Within PBEsol, monoclinic Cs2SiH2F4 (space group No. 12) (remark: without LO-TO splitting) is found to have a highest phonon wavenumber at q = 0 (without LO–TO splitting) of 1915 cm⁻¹.
orthorhombic Pt6Co5Mo (space group No. 71) was studied in EAM (force field) (remark: without LO-TO splitting), where its highest phonon wavenumber at q = 0 (without LO–TO splitting) equals 236 cm⁻¹.
Within PET-MAD-S 1.6 (machine-learned potential), hexagonal Al6ZrSc2 (space group No. 191) (remark: without LO-TO splitting) is found to have a highest phonon wavenumber at q = 0 (without LO–TO splitting) of 403 cm⁻¹.
Within SevenNet-l3i5 (machine-learned potential), hexagonal TlY2CsSe4 (space group No. 187) (remark: without LO-TO splitting) is found to have a highest phonon wavenumber at q = 0 (without LO–TO splitting) of 205 cm⁻¹.
Within PET-OMat-S (machine-learned potential), TiAlNb2C4 (space group C2/m) (remark: without LO-TO splitting) is found to have a highest phonon wavenumber at q = 0 (without LO–TO splitting) of 711 cm⁻¹.
Within PET-OMat-S (machine-learned potential), hexagonal TiHfSi (space group No. 189) (remark: without LO-TO splitting) is found to have a highest phonon wavenumber at q = 0 (without LO–TO splitting) of 433 cm⁻¹.
Within MACE-MPA-0 (machine-learned potential), cubic AlNiP (space group No. 216) (remark: without LO-TO splitting) is found to have a highest phonon wavenumber at q = 0 (without LO–TO splitting) of 266 cm⁻¹.
rhombohedral Rh6Ta7 (space group No. 166) was studied in PBEsol (remark: without LO-TO splitting), where its highest phonon wavenumber at q = 0 (without LO–TO splitting) equals 324 cm⁻¹.
Within PBEsol, trigonal IrScBaO6 (space group No. 149) (remark: without LO-TO splitting) is found to have a highest phonon wavenumber at q = 0 (without LO–TO splitting) of 719 cm⁻¹.
Within PBEsol, monoclinic SnCd3K2P4 (space group No. 8) (remark: without LO-TO splitting) is found to have a highest phonon wavenumber at q = 0 (without LO–TO splitting) of 311 cm⁻¹.
Within PBEsol, monoclinic Pt2Rh2Ti3 (space group No. 12) (remark: without LO-TO splitting) is found to have a highest phonon wavenumber at q = 0 (without LO–TO splitting) of 287 cm⁻¹.
Within PBEsol, orthorhombic CuAgCa4N2 (space group No. 38) (remark: without LO-TO splitting) is found to have a highest phonon wavenumber at q = 0 (without LO–TO splitting) of 459 cm⁻¹.
Within MACE-MPA-0 (machine-learned potential), orthorhombic V2ZnO6 (space group No. 38) (remark: without LO-TO splitting) is found to have a highest phonon wavenumber at q = 0 (without LO–TO splitting) of 1020 cm⁻¹. Experimentally, V2ZnO6 (C2/m) has a highest zone-centre phonon of 914 cm⁻¹ (powder, Raman).
rhombohedral Zn3Hg2Se4Te (space group No. 160) was studied in Stillinger-Weber (force field) (remark: without LO-TO splitting), where its highest phonon wavenumber at q = 0 (without LO–TO splitting) equals 317 cm⁻¹.
Within PET-OMat-S (machine-learned potential), rhombohedral Cu2PtSc4Mg (space group No. 166) (remark: without LO-TO splitting) is found to have a highest phonon wavenumber at q = 0 (without LO–TO splitting) of 287 cm⁻¹.
Within PET-OMat-S (machine-learned potential), rhombohedral GaIrCaBa (space group No. 160) (remark: without LO-TO splitting) is found to have a highest phonon wavenumber at q = 0 (without LO–TO splitting) of 209 cm⁻¹.
Within PET-OMat-S (machine-learned potential), AuBiTe (space group P213) (remark: without LO-TO splitting) is found to have a highest phonon wavenumber at q = 0 (without LO–TO splitting) of 115 cm⁻¹.
Within MACE-MPA-0 (machine-learned potential), tetragonal Sn3CuBa (space group No. 107) (remark: without LO-TO splitting) is found to have a highest phonon wavenumber at q = 0 (without LO–TO splitting) of 165 cm⁻¹.
Ga2Ge2O7 (space group C2/m) was studied in PBEsol (remark: without LO-TO splitting), where its highest phonon wavenumber at q = 0 (without LO–TO splitting) equals 1044 cm⁻¹.
hexagonal Ti3Zr3Ge2Si (space group No. 189) was studied in PBEsol (remark: without LO-TO splitting), where its highest phonon wavenumber at q = 0 (without LO–TO splitting) equals 437 cm⁻¹.
Within PBEsol, MoPt2Si2Ge (space group Pmc21) (remark: without LO-TO splitting) is found to have a highest phonon wavenumber at q = 0 (without LO–TO splitting) of 411 cm⁻¹.
tetragonal Ag5Zr3 (space group No. 123) was studied in PET-MAD-S 1.6 (machine-learned potential) (remark: doubtful: it relaxed to a cell whose proportions differ from the given one's by over 8%; without LO-TO splitting), where its highest phonon wavenumber at q = 0 (without LO–TO splitting) equals 184 cm⁻¹.
Within PET-OMAD-S (machine-learned potential), trigonal WTaN (space group No. 156) (remark: without LO-TO splitting) is found to have a highest phonon wavenumber at q = 0 (without LO–TO splitting) of 561 cm⁻¹.
Within MACE-MPA-0 (machine-learned potential), tetragonal SnBa4P (space group No. 123) (remark: without LO-TO splitting) is found to have a highest phonon wavenumber at q = 0 (without LO–TO splitting) of 118 cm⁻¹.
tetragonal PdMnYSi2 (space group No. 119) was studied in PBEsol (remark: without LO-TO splitting), where its highest phonon wavenumber at q = 0 (without LO–TO splitting) equals 421 cm⁻¹.
tetragonal PdCoV2 (space group No. 123) was studied in PBEsol (remark: without LO-TO splitting), where its highest phonon wavenumber at q = 0 (without LO–TO splitting) equals 294 cm⁻¹.
Within SevenNet-0 (machine-learned potential), rhombohedral Au2GeSb (space group No. 166) (remark: doubtful: it relaxed to a cell whose proportions differ from the given one's by over 8%; without LO-TO splitting) is found to have a highest phonon wavenumber at q = 0 (without LO–TO splitting) of 116 cm⁻¹.
Within PET-OMat-S (machine-learned potential), Ca3STe2 (space group P63/mmc) (remark: without LO-TO splitting) is found to have a highest phonon wavenumber at q = 0 (without LO–TO splitting) of 260 cm⁻¹.
cubic CdNaAs (space group No. 216) was studied in PET-OMAD-S (machine-learned potential) (remark: without LO-TO splitting), where its highest phonon wavenumber at q = 0 (without LO–TO splitting) equals 203 cm⁻¹.
Within PBEsol, cubic PdBaGe (space group No. 198) (remark: without LO-TO splitting) is found to have a highest phonon wavenumber at q = 0 (without LO–TO splitting) of 239 cm⁻¹.
Within PET-OMAD-S (machine-learned potential), hexagonal Ga3RuCa2 (space group No. 194) (remark: without LO-TO splitting) is found to have a highest phonon wavenumber at q = 0 (without LO–TO splitting) of 229 cm⁻¹.
tetragonal Al3RhRu3Ti (space group No. 99) was studied in PBEsol (remark: without LO-TO splitting), where its highest phonon wavenumber at q = 0 (without LO–TO splitting) equals 377 cm⁻¹.